tetragonal ScCu₂Zn (P4/mmm), P4/mmm chemical order, 67% hetero-pairs
functional: GGA-PBEsol
volume per atom: 14.7 A^3/atom

tetragonal Pu₂Pt₂In (P4/mbm)
functional: r²SCAN
remark: not the ground state
volume per atom: 22.8 A^3/atom

CaCrRh2 (P4/mmm)
functional: SevenNet-l3i5 (machine-learned potential)
volume per atom: 16.6 A^3/atom

rhombohedral TiNb₂Ru₄Al (R3̄m)
functional: MS-PBEl
volume per atom: 14.8 A^3/atom

monoclinic Mg₂TaN₃ (C2/c), ε_[010] = +1.5%, uniaxial
functional: r²SCAN
volume per atom: 12.3 A^3/atom

orthorhombic Fr₃NaBrCl₃ (Amm2)
functional: HSE06
volume per atom: 41.8 A^3/atom

cubic germanium tetrafluoride (GeF₄) (I4̄3m), under 3 GPa pressure
functional: CHGNet 0.3.0+D3(BJ) (machine-learned potential)
volume per atom: 13.8 A^3/atom
measured: GeF4 (I-43m) at ambient pressure: volume = 16.50 Å³/atom (diffraction)

hexagonal Ge₃Si₂C₃ (P6̄m2)
functional: rev-vdW-DF2
volume per atom: 18.0 A^3/atom

tetragonal ordered Sn₀.₆₂₅Ge₀.₃₇₅O (P4mm), (001)-plane biaxial strain: -1.2%
functional: rev-vdW-DF2
volume per atom: 16.3 A^3/atom

hexagonal gadolinium oxide
functional: GGA-PBEsol
volume per atom: 13.9 A^3/atom
measured: Gd2O3 (Ia-3): volume = 15.70 Å³/atom (diffraction)

monoclinic TiMoTaC₃ (C2/m)
functional: GGA-PBEsol
volume per atom: 10.3 A^3/atom

MoAl2 (P6422)
functional: EAM (force field)
volume per atom: 16.3 A^3/atom

cubic perovskite BaVO₃, ε_[111] = +1.5%, uniaxial
functional: GGA-PBEsol
volume per atom: 12.0 A^3/atom

cubic MgZnCo₄S₈ (F4̄3m), (111)-plane biaxial strain: -2%
functional: CHGNet 0.3.0 (machine-learned potential)
volume per atom: 16.1 A^3/atom

CCl2F3I (Cmce), +1.2% uniaxial strain along [001]
functional: rVV10
volume per atom: 20.9 A^3/atom

cesium sodium scandium chloride double perovskite (Fm3̄m), (001)-plane biaxial strain: -1%
functional: PET-MAD-S 1.6 (machine-learned potential)
volume per atom: 28.5 A^3/atom